Calculated properties

Crystal & Symmetry & System & expt. & Functional & Remark & Calculated electronic band gap [eV] \\
\hline
Co6 Fe2 Pd1 & C2/m, No. 12 & - & - & HSE06 hybrid DFT & - & 0.00 \\
Ag1 Ba1 Bi1 & P6$_{3}$/mmc, No. 194 & biaxially strained by -3% in the (11$\bar{2}$0) plane & - & PBE0 & doubtful: the k-points may have missed a band edge, or a crossing of bands & 0.53 \\
Ag1 Tl5 & I4/mcm, No. 140 & - & - & r2SCAN meta-GGA & - & 0.00 \\
Fe2 K6 O5 & Cm, No. 8 & - & - & DFT (PBEsol) & - & 1.36 \\
Y2Ni4AlSi3 & P-4m2 & +1.6% biaxial strain in the (001) plane, other dimensions held & - & PBEsol+DMFT & - & 0.00 \\
ZnGaAlS4 & I-4 & at 0.5 GPa & - & DFT-LDA & - & 2.80 \\
YCu2As2 & P-3m1 & - & - & LDA+U & - & 0.00 \\
Cr1 Rh2 Te4 & C2/m, No. 12 & - & - & WC & - & 0.00 \\
Ge2 Nb2 Si1 Ti3 Zr1 & Amm2, No. 38 & - & - & HSE06 hybrid DFT & - & 0.00 \\
FeCo3Pd & P-1 & P-1 order with 75% unlike pairs & - & PBEsol+DMFT & - & 0.00 \\
Ca3 Cu4 In2 & C2/m, No. 12 & - & - & vdW-DF & - & 0.00 \\
stannous oxide (SnO) & Pca2$_{1}$, No. 29 & - & SnO (P4/nmm): band gap 0.7 eV & rev-vdW-DF2 & - & 1.71 \\
Ge1 In1 P1 & P3m1, No. 156 & - & - & B1WC & - & 0.66 \\
Zr$_{2}$GeC MAX phase & - & biaxially strained by +2.25% in the (0001) plane & - & DFT (PBEsol) & - & 0.00 \\
C4 Cr4 Sc1 & I4/m, No. 87 & 4 GPa & - & r2SCAN meta-GGA & - & 0.00 \\
Kr & Fm-3m & at 4 GPa & Kr (solid, Fm-3m) at ambient pressure: band gap 11.62 eV (4.2 K, exciton absorption series limit) & r2SCAN+D3(BJ) & - & 8.41 \\
2H delafossite copper(I) gallium oxide & - & - & CuGaO2 (delafossite): optical gap 3.6 eV (direct absorption edge) & r2SCAN0 & - & 3.44 \\
F6 Li1 Na1 Ti1 & P312, No. 149 & - & - & HSE06 hybrid DFT & - & 6.95 \\
Cd5 Sc4 Ti1 & P4/mmm, No. 123 & biaxially strained by +1% in the (110) plane & - & HSE06 hybrid DFT & - & 0.00 \\
Ce2CuO4 & I4/mmm & - & - & optB88-vdW & - & 0.00 \\
wurtzite CdS & P63mc & - & band gap 2.5 eV & DFT (PBEsol) & - & 1.09 \\
Br6 Cs2 K1 Y1 & Fm$\bar{3}$m, No. 225 & biaxially strained by +1.2% in the (001) plane & - & B3PW91 & - & 5.86 \\
Mn1 O4 Ti1 & P2$_{1}$/c, No. 14 & biaxially strained by +2% in the (001) plane & - & r2SCAN meta-GGA & - & 0.94 \\
Ti3Ru3Si2Ge & P-6 & - & - & r2SCAN meta-GGA & - & 0.00 \\